DFT results

According to vdW-DF3-opt1, Sc4RhPd3 [#123] has a volume of 17.2 A^3/atom.
At the DFT (PBEsol) level, Ga3Al4P6As [#160] shows a volume of 20.7 A^3/atom.
At the hybrid DFT (HSE06) level, KRb3Pd2H4 [#38] (-0.8% uniaxial strain along [010]) shows a volume of 23.5 A^3/atom.
According to hybrid DFT (HSE06), Nb6MoW3 [#38] has a volume of 16.8 A^3/atom.
According to DFT-LDA, YCo2Ge2 [#139] (-3% biaxial strain in the (001) plane) has a volume of 14.5 A^3/atom.
At the r2SCAN+SOC level, MoN [#194] (-2.4% biaxial strain in the (11-20) plane) shows a volume of 9.7 A^3/atom. Measurements on unstrained MoN (P63mc) find a volume of 10.01 Å³/atom (diffraction).
At the DFT-LDA level, IrPTe [#198] shows a volume of 17.8 A^3/atom.
At the rigid-ion Morse (force field) level, Zn4SnSiO8 [#82] shows a volume of 12.4 A^3/atom.